First-principles data

1. YNiSi3 (No. 65): r2SCAN length of lattice vector a 3.924 Å, lattice parameter b 20.924 Å, length of lattice vector c 3.956 Å [measured: a = 3.93, b = 21.021, c = 3.96 Å (single crystal, single-crystal X-ray diffraction, on the paper's own axes)]